DFT results

Within r²SCAN+rVV10, the (1 1 1) bcc chromium surface (6.5 Å film) is found to have a surface energy per unit area of 4.18 J/m2. As measured, Cr (Im-3m) has a mean surface energy of 2.3 J/m² (solid-vapor, at the melting point).

the (1 0 0) Ga₃As₂Sb surface (I-4m2, tetragonal) (4.1 Å film) was studied in HSE06, where its electron affinity (EA) equals 3.55 eV.

the (11-20) AlGa₃InP₅ surface (R3m, rhombohedral) (3.9 Å film) was studied in r2SCAN, where its surface energy per unit area equals 0.67 J/m2.

NiPtGe₂ (P2₁/m, monoclinic) was studied in PBEsol, where its near-Fermi-level density of states (DOS, window half-width ≈ 0.2 eV) equals 0.367 states/eV per atom.

Within PBE+D3(BJ), the V_Te⁰ defect in WNbSe₃Te (P3m1, trigonal) (24-atom cell, from the pure elements) is found to have a formation enthalpy of 1.71 eV.

FeCoPt6Ni4 (I4/mmm) was studied in PBE, where its near-Fermi-level density of states (DOS, window half-width ≈ 0.4 eV) equals 1.216 states/eV per atom, its spin polarization near the Fermi level equals -36.65 % and its largest atomic spin magnetic moment equals 3.019 Bohr magnetons.

Within GLLB-SC, 4H-SiC (P63mc) is found to have a calculated direct gap Eg,dir of 4.728 eV. In experiments on SiC (3C, F-43m), the smallest direct gap is 5.8 eV (X5v-X1c critical point transition, assigned with band calculation, reflectivity).

The V_Mo⁰ defect in double perovskite MoZnBa₂O₆ (40-atom cell) was studied in PBEsol, where its calculated maximum gap around the Fermi energy equals 1.834 eV and its calculated energy gap between occupied and unoccupied states equals 0.000 eV.

Within HSE06@PBE, the (0001) β-silicon nitride surface (7.3 Å film) is found to have a valence band maximum below the vacuum level of 6.68 eV.

Within PET-OMat-S (machine-learned potential), NbTa₂C₃ (P-3m1, trigonal) is found to have an E_f of -0.60 eV/atom.

Mn substituting for Al (site 1 of 2) in InGa3Al2N6 (Cm) (16.7% Mn) was studied in r²SCAN+rVV10, where its total spin moment per cell equals 4 Bohr magnetons and its largest atomic spin magnetic moment equals 3.245 Bohr magnetons.

Within PBEsol, the (1 1 0) zinc blende cadmium telluride surface (9.2 Å film) is found to have a calculated direct gap Eg,dir of 1.430 eV. In experiments on bulk CdTe (F-43m), the band gap is 1.44 eV.

cupric oxide (CuO) (P4₂/mmc, tetragonal) was studied in SCAN, where its near-Fermi-level density of states (DOS, window half-width ≈ 0.4 eV) equals 0.561 states/eV per atom.

The V_O⁰ defect (site 3 of 3) in SnSi₂O₆ (C2, monoclinic) (36-atom cell, from the pure elements) was studied in MACE-MPA-0 (machine-learned potential), where its formation enthalpy equals 4.20 eV.

Within PBE, the Zr_Hf defect in Ni₂HfSi₂ (I4/mmm, tetragonal) (1 in 5) is found to have an a of 3.757 Å, a c of 9.691 Å, a doped-site bond distance d_avg, averaged over the 16 nearest neighbours of 2.985 Å and a relative change in mean atomic volume of 0.285 %.

Within rev-vdW-DF2, a sheet of GeC (P63/mmc) (5 layers) is found to have an average distance from each atom to its closest neighbor of 1.866 Å, a geometric thickness (center to center of the outermost atoms) of 14.46 Å and a mean interlayer d-spacing of 3.609 Å.

NiCa₂H₄ (Cmmm, orthorhombic) was studied in PBEsol, where its near-Fermi-level density of states (DOS, window half-width ≈ 0.4 eV) equals 0.297 states/eV per atom.

Within PBE+D3(BJ), a sheet of WMoS2Se2 (Cm) (2 layers) is found to have a valence band maximum below the vacuum level of 5.12 eV.

Within vdW-DF-C09, cubic strontium fluoride is found to have a calculated maximum gap around the Fermi energy of 6.826 eV and a calculated energy gap between occupied and unoccupied states of 6.826 eV.

Within HSE06@PBE, the (10-10) AlInS₃ surface (R-3, rhombohedral) (5.5 Å film) is found to have a valence band maximum below the vacuum level of 7.10 eV.

The Hg_As⁰ defect (site 2 of 2) in Hg₃Cu₆As₄S₁₂ (R3, rhombohedral) (25-atom cell, from the pure elements) was studied in PBE (remark: doubtful: it includes the strain energy of another functional's geometry), where its formation enthalpy equals 1.25 eV.

SnSiGe₂ (P-4m2, tetragonal) was studied in PET-OMAD-S (machine-learned potential), where its Voigt–Reuss–Hill shear modulus equals 28.75 GPa, its modulus of elasticity (Hill average) equals 74.42 GPa, its excess enthalpy over a mechanical mixture of F-43m SiGe and F-43m SnGe equals 38.55 meV/atom, its Poisson's ratio (Voigt–Reuss–Hill average) equals 0.294, its speed of sound (longitudinal, polycrystalline) equals 4.477 km s⁻¹ and its polycrystalline transverse sound velocity equals 2.417 km s⁻¹.

A free-standing 2D crystal of Hf₄S₄TeSe₃ was studied in PBEsol, where its electron affinity (EA) equals 5.01 eV.

The V_Sn⁰ defect (next to 2 Ge, 1 Si and 1 Sn) in SnGeSi (Pm, monoclinic) (24-atom cell, from the pure elements) was studied in PBE (remark: doubtful), where its formation enthalpy equals 2.18 eV.